Q: What does DFT-PBE give for Cd2HgS3 (space group P3m1) (under biaxial strain of +2% in the (0001) plane, other dimensions fixed) (remark: doubtful: the gap is so narrow that the bands may be inverted)?
A: The conduction-band effective mass is 0.04 m0.

Task: estimate the PW91 result for Cd3MgSn2O8 (space group Pm) (-1% biaxial strain in the (100) plane) (remark: doubtful).
Answer: mh* (harmonic average over directions) 2.846 m0

Task: estimate the RPBE result for KSbO3 (space group Pm-3m) (under 2 GPa).
Answer: electronic density of states at the Fermi level N(EF) 0.095 states/eV per atom

Task: estimate the PBE0 result for Mo2SSe3 (space group P3m1).
Answer: calculated energy band gap 1.86 eV

Task: estimate the DFT-PBE result for spinel Co2SiO4 (under biaxial strain of +3% in the (001) plane, other dimensions fixed) (remark: doubtful).
Answer: mean in-plane stress (negative in compression) 11.29 GPa

Q: What does PBE+D3(BJ) give for SiZr2GeO8 (space group Pmm2) (under 2 GPa)?
A: The conduction-band effective mass is 0.35 m0.

Q: What does HSE03 give for a two-dimensional crystal of Cr4S3OBr4 (in-plane strain: +1%, biaxial) (remark: doubtful: the step to a band edge, which was taken from another method's bands, may not hold here)?
A: The E_vac − E_CBM is 5.16 eV.

Task: estimate the DFT-PBEsol result for Ru3NiSi8 (space group R-3m).
Answer: DOS within ~0.4 eV of EF 0.419 states/eV per atom

Task: estimate the MACE-MPA-0 (machine-learned potential) result for LiBaTiBiO6 (space group F-43m) (under 12 GPa).
Answer: cell volume per atom 12.8 Å3/atom

Q: What does r²SCAN+rVV10 give for AgPt (space group P-6m2)?
A: The ab-plane ρ × λ is 7.152 10⁻¹⁶ Ω m² and the c-axis resistivity–mean free path product is 13.50 10⁻¹⁶ Ω m².

Q: What does DFT (LDA) give for anatase-type ZrO2 (space group I4_1/amd)?
A: The calculated minimum direct band gap is 4.097 eV.
As measured, ZrO2 (monoclinic, P21/c) has a smallest direct gap of 5.3 eV (electron energy loss spectroscopy).

Task: estimate the LAK result for Tl2Te5 (space group I4/m).
Answer: calculated energy band gap 0.50 eV

Q: What does DFT-r2SCAN give for ZrSi3O8 (space group R3m) (remark: doubtful: it includes the strain energy of another functional's geometry)?
A: The E_f is -3.08 eV/atom.

Q: What does DFT-PBE give for Sr2ScNbO6 (space group P4/mmm)?
A: The calculated energy band gap is 0.78 eV.

Q: What does DFT-PBE give for Sc3InAlN5 (space group Imm2) (biaxially strained by +0.75% in the (001) plane)?
A: The maximum first-shell In–neighbour separation r_max is 2.320 Å and the out-of-plane strain normal to (001) is -0.365 %.

Q: What does DFT-r2SCAN give for Li2ThN2 (space group P-3) (under 3 GPa)?
A: The calculated minimum direct band gap is 2.776 eV.

Q: What does HSE06+D3(BJ) give for cubic Na3SbSe4 (space group I-43m)?
A: The calculated minimum direct band gap is 1.820 eV.

Task: estimate the PET-OMat-S+D3(BJ) (machine-learned potential) result for HfSSe (space group P3m1).
Answer: cell volume per atom 22.9 Å3/atom

Q: What does PET-MAD-S 1.6 (machine-learned potential) give for AgMo3 (space group P4/mmm) (remark: doubtful: it relaxed to a cell whose proportions differ from the given one's by over 8%)?
A: The minimum optical phonon frequency ω_min at the Γ point (imaginary modes negative) is 128.3 cm^-1.

Task: estimate the DFT (LDA) result for Li7Mg (space group P-6m2) (biaxially strained by +2.4% in the (0001) plane).
Answer: DOS within ~0.2 eV of EF 0.486 states/eV per atom

Task: estimate the optB88-vdW result for NbNiSi (space group F-43m) (remark: without LO-TO splitting).
Answer: highest optical phonon frequency at Γ 291 cm^-1

Q: What does AM05 give for tetragonal MoB (remark: doubtful: the average over energy may be far from the value at the Fermi level itself, and can even change the other way)?
A: The DOS within ~0.2 eV of EF is 0.322 states/eV per atom.

Task: estimate the GFN1-xTB (tight binding) result for W4S5Se3 (space group P3m1).
Answer: conduction-band effective mass 0.59 m0

Q: What does DFT-PBE give for a two-dimensional crystal of GaSbTe3?
A: The VBM depth below vacuum is 4.81 eV.